Computed values

LDA run on ZrTaTi2Ge2Si6 in C2 finished: theoretical band-gap energy = 0.0 eV
WC run on PaIr3 in Pm-3m, +2.4% biaxial strain in the (001) plane, other dimensions held finished: theoretical band-gap energy = 0.0 eV
r2SCAN run on CdZnTe2 in R3m finished: theoretical band-gap energy = 1.2 eV
LDA run on TiNi2Cu in Fm-3m finished: theoretical band-gap energy = 0.0 eV
PBE+D3(BJ) run on SnSi3C4 in P3m1, +3% biaxial strain in the (0001) plane, other dimensions held finished: theoretical band-gap energy = 1.4 eV
PBE+D3(BJ) run on In3BN4 in Cmc21 finished: theoretical band-gap energy = 0.3 eV
LDA run on SnZrS2 in R-3m, at 2 GPa finished: theoretical band-gap energy = 0.0 eV
PBEsol+U run on BaAl2ZrO6 in R32 finished: theoretical band-gap energy = 3.1 eV
PBE0@PBE run on LiAlO2 in P41212, -1.6% biaxial strain in the (001) plane finished: theoretical band-gap energy = 7.3 eV
LDA run on YLuCl6 in C2 finished: theoretical band-gap energy = 4.4 eV
TPSS run on beta-copper(I) chloride, -1% biaxial strain in the (0001) plane finished: theoretical band-gap energy = 0.7 eV; vs experiment: unstrained CuCl (F-43m): band gap 3.3 eV (at the zone centre)
GFN1-xTB (tight binding) run on rutile titanium dioxide in P42/mnm, +3% biaxial strain in the (110) plane, other dimensions held finished: theoretical band-gap energy = 1.4 eV; vs experiment: unstrained TiO2 (rutile, P42/mnm): band gap 3.03 eV (direct forbidden)
PBE0@PBE run on Pb2HfSnO6 in P4/mmm, at 20 GPa finished: theoretical band-gap energy = 4.3 eV
PBEsol run on CsInHf2O6 in P4/mmm finished: theoretical band-gap energy = 0.2 eV
r²SCAN+D3(BJ) run on orthorhombic copper diselenide, +1.6% biaxial strain in the (001) plane finished: theoretical band-gap energy = 0.0 eV; vs experiment: unstrained CuSe2 (phase not stated): band gap 0 eV (a metal, no gap)
PBEsol run on Na2SiO3 (sodium metasilicate) in Cmc21, +2.4% biaxial strain in the (010) plane, other dimensions held finished: theoretical band-gap energy = 3.7 eV
PBE run on BaCuFeAs2 in F222, on the lattice of BaAgFeAs2 finished: theoretical band-gap energy = 0.0 eV
PBE+D3(BJ) run on monoclinic gallium oxide, +1.5% biaxial strain in the (001) plane finished: theoretical band-gap energy = 1.8 eV; vs experiment: unstrained Ga2O3 (C2/m): band gap 4.8 eV
LDA run on CuAu-ordered Ga2PAs, on the lattice of Al2PAs finished: theoretical band-gap energy = 0.9 eV; vs experiment: unstrained Ga2PAs (alloy, F-43m): band gap 2.0 eV (300 K)
HSE06@PBE run on Al2PAs in P3m1, -1% uniaxial strain along [0001] finished: theoretical band-gap energy = 2.4 eV
PBEsol run on Al3In in I4/mmm, -2% biaxial strain in the (001) plane finished: theoretical band-gap energy = 0.0 eV
HSE06+D3(BJ) run on Na4SeSO8 in F222, -2.4% uniaxial strain along [100] finished: theoretical band-gap energy = 6.0 eV
PBE run on AlBN2 in R3m, -0.5% biaxial strain in the (0001) plane finished: theoretical band-gap energy = 3.1 eV
GW (G0W0@PBE) run on GaAl2N3 in Immm finished: theoretical band-gap energy = 4.1 eV; vs experiment: GaAl2N3 (alloy, P63mc): band gap 4.87 eV (film, optical transmittance and reflectance)
PBEsol run on CdGeBi4P2 in P-6m2, at 3 GPa finished: theoretical band-gap energy = 0.0 eV
PBE0@PBE run on β-yttrium disilicate finished: theoretical band-gap energy = 7.4 eV
r2SCAN run on AgAuAl in R3m finished: theoretical band-gap energy = 0.0 eV
LDA run on SnSi2O6 in C222 finished: theoretical band-gap energy = 3.3 eV
r²SCAN+D3(BJ) run on SrPbCl4 in P4/nmm finished: theoretical band-gap energy = 3.8 eV
GW (G0W0@PBE) run on LiNbO2 (lithium niobite) in P63/mmc, +1% biaxial strain in the (0001) plane finished: theoretical band-gap energy = 2.3 eV
GW (G0W0@PBEsol) run on Ga2AlAs3 in P3m1, on the lattice of Ga2AlP3 finished: theoretical band-gap energy = 1.6 eV
PBEsol run on As4P3Br3, nanosheet, +1.2% uniaxial strain along a shortest lattice vector finished: theoretical band-gap energy = 0.8 eV